Simulation summary

## rhombohedral ordered Cd0.5Zn0.5S0.5Se0.5 (R3m, rhombohedral)
Stillinger-Weber (force field) results
volume: 24 Å³/atom

## trigonal Al2NP (P3m1, trigonal), biaxially strained by +2.4% in the (10-10) plane
PBE+D3(BJ) results
volume: 15 Å³/atom

## hexagonal BiTi3 (P63/mmc, hexagonal)
PET-OMat-S (machine-learned potential) results
volume: 19 Å³/atom

## TlCuSnN2 (P-4m2)
DFT-PBEsol results
volume: 18 Å³/atom

## cubic ZnLa (Pm-3m, cubic)
RPBE results
volume: 28 Å³/atom
experiment: volume 26.37 Å³/atom (diffraction)

## monoclinic Ge2BiSbTe5 (Cm, monoclinic), biaxially strained by +1% in the (010) plane
CHGNet 0.3.0 (machine-learned potential) results
volume: 33 Å³/atom

## ilmenite SnCdO3, biaxially strained by -1% in the (0001) plane
DFT-PBEsol results
volume: 13 Å³/atom

## tetragonal spinel Mn3O4
DFT-PBEsol results
remark: not the ground state
volume: 11 Å³/atom
experiment: volume 11.21 Å³/atom (diffraction)

## trigonal ordered WS1.5Se0.5 (P3m1, trigonal)
PBE+D3(BJ) results
volume: 18 Å³/atom

## cubic NbW (Pm-3m, cubic), at 8 GPa
DFT-PBEsol results
volume: 16 Å³/atom

## trigonal Cd2CaAs2 (P-3m1, trigonal), biaxially strained by -0.5% in the (0001) plane
SevenNet-0 (machine-learned potential) results
volume: 25 Å³/atom
experiment: unstrained Cd2CaAs2 (P-3m1): volume 23.99 Å³/atom (diffraction)

## CsCl-type TlI (Pm-3m)
DFT-PBEsol results
volume: 35 Å³/atom
experiment: volume 36.99 Å³/atom (diffraction)

## orthorhombic SnGeSi (Pmm2, orthorhombic), +0.75% [001] uniaxial strain
PET-OMAD-S (machine-learned potential) results
volume: 25 Å³/atom

## orthorhombic In2Sr4PN (Amm2, orthorhombic), -2% [100] uniaxial strain
DFT-PBE results
volume: 30 Å³/atom

## TiSi (Cmmm), at 7.5 GPa
DFT-r2SCAN results
volume: 14 Å³/atom

## AlPO4 (I-4), -1% biaxial strain in the (001) plane
DFT-r2SCAN results
volume: 15 Å³/atom
experiment: unstrained AlPO4 (I-4): volume 12.94 Å³/atom (diffraction)

## hexagonal ReAsF (P-6m2, hexagonal), at 0.5 GPa
optB86b-vdW results
volume: 15 Å³/atom

## Sr2FeNbO6 (P4/mmm), +3% biaxial strain in the (110) plane
MACE-MPA-0 (machine-learned potential) results
volume: 14 Å³/atom

## rhombohedral ordered Cs0.5Rb0.5F (R-3m, rhombohedral)
r²SCAN+D3(BJ) results
volume: 24 Å³/atom

## trigonal VNb3Ti2N6 (P3m1, trigonal)
SevenNet-l3i5 (machine-learned potential) results
volume: 10 Å³/atom

## trigonal V5HfCN5 (P3m1, trigonal)
GFN1-xTB (tight binding) results
remark: doubtful: it relaxed to a cell whose proportions differ from the given one's by over 8%
volume: 9 Å³/atom

## orthorhombic SbTaCl8 (Cmmm, orthorhombic), at 1 GPa
PET-OMat-S+D3(BJ) (machine-learned potential) results
volume: 26 Å³/atom

## monoclinic InAlSc4N6 (C2, monoclinic)
DFT-r2SCAN results
volume: 11 Å³/atom

## tetragonal Sn3HfO8 (P-4m2, tetragonal)
CHGNet 0.3.0 (machine-learned potential) results
volume: 12 Å³/atom